First-principles data

According to PET-OMat-S (machine-learned potential), GeTiO4 (Cmmm) (remark: without LO-TO splitting) has a top zone-centre optical mode of 772 cm^-1.
According to PBE, Mg3ZnO4 (P4/mmm) (remark: without LO-TO splitting) has a top zone-centre optical mode of 591 cm^-1.
At the LDA level, YAg3C (Pm-3m) (remark: without LO-TO splitting) shows a top zone-centre optical mode of 442 cm^-1.
At the LDA level, NiCo2Te4 (Fd-3m) (remark: without LO-TO splitting) shows a top zone-centre optical mode of 250 cm^-1.
According to rev-vdW-DF2, 1T-niobium diselenide ((0001) biaxial strain, ε = -3%) (remark: without LO-TO splitting) has a top zone-centre optical mode of 313 cm^-1.
At the MACE-MPA-0 (machine-learned potential) level, Ca2MgH4Sb2O10 (P-1) (remark: without LO-TO splitting) shows a top zone-centre optical mode of 3313 cm^-1.
At the PBE level, ZnSiN2 (R3m) (+0.5% biaxial strain in the (0001) plane) (remark: without LO-TO splitting) shows a top zone-centre optical mode of 980 cm^-1.
According to SevenNet-0 (machine-learned potential), GeSi5 (I-4m2) (biaxially strained by -2.25% in the (001) plane, cell otherwise fixed) (remark: without LO-TO splitting) has a top zone-centre optical mode of 414 cm^-1.
According to PBE, TlAlTi2S6 (Pmm2) (remark: doubtful: it relaxed to a cell whose proportions differ from the given one's by over 8%; without LO-TO splitting) has a top zone-centre optical mode of 554 cm^-1.
At the PBEsol level, cubic Li3Bi (Fm-3m) (remark: without LO-TO splitting) shows a top zone-centre optical mode of 323 cm^-1.
According to MACE-MPA-0 (machine-learned potential), Ge2Si3O10 (C2) (remark: without LO-TO splitting) has a top zone-centre optical mode of 1084 cm^-1.
According to PBE, tetragonal strontium dicarbide (+1.5% [110] uniaxial strain) (remark: without LO-TO splitting) has a top zone-centre optical mode of 1860 cm^-1. In the lab, unstrained SrC2 (I4/mmm) shows a highest zone-centre phonon of 1850 cm⁻¹ (powder).
According to PBE+D3(BJ), CdI2-type nickel ditelluride (biaxially strained by +2% in the (0001) plane, cell otherwise fixed) (remark: without LO-TO splitting) has a top zone-centre optical mode of 210 cm^-1.
According to PBE, a sheet of GaS (+1.5% uniaxial strain in its plane, at right angles to a shortest lattice vector) (remark: without LO-TO splitting) has a top zone-centre optical mode of 354 cm^-1.
At the r2SCAN level, ordered In0.5Al0.5Sb (P3m1) (-0.75% [11-20] uniaxial strain) (remark: without LO-TO splitting) shows a top zone-centre optical mode of 311 cm^-1.
According to PBE, NbMo3 (Cmmm) (remark: without LO-TO splitting) has a top zone-centre optical mode of 252 cm^-1.
At the WC level, LaAu (Cmcm) (at p = 0.5 GPa) (remark: without LO-TO splitting) shows a top zone-centre optical mode of 136 cm^-1.
At the PBE level, ScAlN2 (R-3m) (+2% biaxial strain in the (11-20) plane, other dimensions held) (remark: without LO-TO splitting) shows a top zone-centre optical mode of 636 cm^-1.
According to RPBE, an isolated sheet of WSSe (biaxial strain ε∥ = +2%) (remark: without LO-TO splitting) has a top zone-centre optical mode of 389 cm^-1.
At the r2SCAN level, thorium dodecaboride (Fm-3m) (at p = 5 GPa) (remark: without LO-TO splitting) shows a top zone-centre optical mode of 985 cm^-1.
At the PBEsol level, ordered HgS0.5Se0.5 (R3m) (in the unit cell of Cd2SSe) (remark: without LO-TO splitting) shows a top zone-centre optical mode of 255 cm^-1.
According to MACE-MPA-0 (machine-learned potential), Al2Ga2SbBi3 (Pm) (remark: doubtful: it relaxed to a cell whose proportions differ from the given one's by over 8%; without LO-TO splitting) has a top zone-centre optical mode of 230 cm^-1.
According to PBE, ordered Mg0.5Zn0.5Se (P3m1) (remark: without LO-TO splitting) has a top zone-centre optical mode of 282 cm^-1.
According to MACE-MPA-0 (machine-learned potential), aluminum arsenide (remark: without LO-TO splitting) has a top zone-centre optical mode of 330 cm^-1. Experimentally, it has a highest zone-centre phonon of 363 cm⁻¹ (zinc blende, Raman).
At the GFN1-xTB (tight binding) level, an isolated sheet of boron nitride (biaxial strain ε∥ = +1.5%) (remark: without LO-TO splitting) shows a top zone-centre optical mode of 1167 cm^-1.
According to PBEsol, LiCaN (Pnma) (biaxially strained by +2% in the (001) plane, cell otherwise fixed) (remark: without LO-TO splitting) has a top zone-centre optical mode of 596 cm^-1.
According to PBEsol, Sc5InN6 (P2/m) (remark: without LO-TO splitting) has a top zone-centre optical mode of 636 cm^-1.
According to MACE-MPA-0 (machine-learned potential), ZrNi3GeSi3 (Pm) (remark: without LO-TO splitting) has a top zone-centre optical mode of 395 cm^-1.
According to PBEsol, PbGeSTe (R3m) (remark: without LO-TO splitting) has a top zone-centre optical mode of 187 cm^-1.
At the rigid-ion Morse (force field) level, cubic STO (uniaxially strained by -1.5% along [001], zero transverse strain) (remark: without LO-TO splitting) shows a top zone-centre optical mode of 718 cm^-1. As measured, unstrained SrTiO3 (cubic perovskite, Pm-3m) has a highest zone-centre phonon of 546 cm⁻¹ (earlier experimental reports).
According to PBE+D3(BJ), ordered MgSn0.5Si0.5O3 (R3) (remark: without LO-TO splitting) has a top zone-centre optical mode of 693 cm^-1.
According to LDA, KScTi2O6 (Fm-3m) (remark: without LO-TO splitting) has a top zone-centre optical mode of 923 cm^-1.